DFT results

1. YV$_{3}$O$_{9}$ [C222$_{1}$, #20]: DD-r2SCANH with spin-orbit coupling calculated electronic band gap 5.00 eV
2. SrTa2O6 [Pnma], start: r²SCAN: GW (G₀W₀@r2SCAN) calculated electronic band gap 5.31 eV [measured: band gap 4.4 eV (powder, diffuse-reflection absorption spectroscopy)]
3. InS [P6$_{3}$/mmc, #194]: HSE06 calculated electronic band gap 1.60 eV [measured: InS (β, orthorhombic, Pnnm): band gap 2.07 eV (indirect)]
4. In2Ti2O7 [Fd-3m]: G0W0 with spin-orbit coupling calculated electronic band gap 2.05 eV
5. RbSb$_{2}$Se$_{4}$ [P$\bar{1}$, #2]: HSE06 calculated electronic band gap 1.58 eV
6. Cd$_{12}$Zn$_{4}$TeS$_{15}$ [R3m, #160]: r2SCANh calculated electronic band gap 2.15 eV
7. AlGeTe$_{3}$ [P$\bar{3}$1m, #162]: HSE06 calculated electronic band gap 1.71 eV
8. BaSr3Ti4O12 [I4mm]: HSE06 calculated electronic band gap 3.34 eV [measured: Ba0.25Sr0.75TiO3 (alloy, Pm-3m): band gap 3.4 eV (film, UV-vis spectrophotometry)]
9. tetragonal LaVO$_{4}$: HSE06 calculated electronic band gap 4.68 eV [measured: LaVO4 (monoclinic monazite, P21/c): band gap 3.5 eV (powder)]
10. Lu$_{3}$ScS$_{6}$ [R3, #146]: HSE06 calculated electronic band gap 3.19 eV
11. BiInO4 [Cmmm]: HSE06 calculated electronic band gap 0.94 eV
12. ScNb$_{4}$C$_{4}$ [C2/m, #12]: r2SCAN calculated electronic band gap 0.00 eV
13. tetragonal TlInSe$_{2}$ [I4/mcm, #140]: HSE06 calculated electronic band gap 1.10 eV [measured: band gap 1.12 eV (thermal gap from electrical transport)]
14. MoSBr [F$\bar{4}$3m, #216]: DD-r2SCANH with spin-orbit coupling calculated electronic band gap 1.91 eV
15. GaSiO$_{3}$ [I4$_{1}$/a, #88]: HSE06 calculated electronic band gap 4.40 eV
16. CdZn26O27 [F-43m]: HSE06 calculated electronic band gap 2.29 eV